Computed values

compound  symmetry  case  method  computed band gap [eV]  measured
SnSiC₂  P6₃mc  -1.5% uniaxial strain along [0001]  GW (G₀W₀@PBE)  1.80  -
W4S3Se5  P3m1  -  HSE06@PBE  1.16  -
Sn₂CO₂  I-4m2  -  r²SCANh  1.19  -
InGaP₂  R3m  on the lattice of InGaAs2  HSEsol  0.85  unstrained Ga0.5In0.5P (CuPt-ordered, R3m): band gap = 1.85 eV (298 K, ordered alloy, smallest gap observed)
WMoS₂Se₂  P-6m2  -4.5% biaxial strain in the (0001) plane, other dimensions held  PBE  0.74  WMoS2Se2 (alloy, P63/mmc): optical gap = 1.74 eV (nanostructure, UV-Vis absorbance)
Zr₂Fe₂AsI  R3m  at 2.5 GPa  PBE  0.66  -
WHfSe4  Pmn21  -  rev-vdW-DF2  0.00  -
Sc2InAlN4  P2/m  -1% biaxial strain in the (010) plane  LDA (VWN)  1.34  -
NbW₂ReS₈  Pmm2  -  HSEsol  1.21  -
GeSnO₂  P4mm  -  LDA+U  0.72  -
YScBN₃  P3m1  -  HSE06  1.15  -
Sr2NbWO6  P4/m  at 8 GPa  PBEsol  0.00  -
rhombohedral antimony  R-3m  -2% biaxial strain in the (0001) plane  PBE+SOC  0.00  unstrained Sb (amorphous): band gap = 0.1 eV
Ba₂TiSnO₆  Pmm2  -  PBE  1.67  -
LuAlO3  R32  on the lattice of ScAlO3  HSEsol  6.44  -
HfMoN₂  P-3m1  -  PBEsol  0.00  -
c-boron nitride  -  -2.4% biaxial strain in the (001) plane, other dimensions held  r2SCAN  4.83  unstrained BN (zincblende, F-43m): band gap = 6.4 eV (300 K, indirect)
Mg2HfSiO6  R3  +2.4% uniaxial strain along [0001], other dimensions held  HSE06@PBE  6.52  -
Ge₂SiN₄  Cc  -  PBEsol  2.60  -
Fe₅Co₃  C2/m  +1.2% biaxial strain in the (001) plane  PBEsol  0.00  -
zinc-blende germanium carbide  -  -  GFN1-xTB (tight binding)  3.02  -
K₄ZnBiAs  R3m  +1% biaxial strain in the (10-10) plane  r2SCAN  0.86  -
NbZr₂O₆  Immm  -0.8% biaxial strain in the (001) plane  PBE  0.00  -
Zn₅Se₂Te₃  I-4m2  +1.5% uniaxial strain along [001]  r2SCAN  1.36  -
Sc₄InN₅  R-3m  -  PBE  0.47  -
chalcopyrite zinc germanium arsenide  -  -  BLYP  0.00  band gap = 1.15 eV
WSSe  -  2D slab, -1% biaxial strain in its plane  GLLB-SC  2.45  -
bismuth sulfide  -  2D slab  HSE06@PBE  1.68  -
AlB₅N₆  Amm2  at 8 GPa  HSE06  2.95  -
HfSiC₂  P3m1  -3% biaxial strain in the (0001) plane  HSE06@PBE  1.39  -
copper(I) sulfide  Pn-3m  -1.5% biaxial strain in the (001) plane  r²SCAN+D4  1.52  unstrained Cu2S (P21/c): band gap = 1.2 eV (indirect)
K₃NbO₈  I-42m  -  HSE06@PBE  5.11  -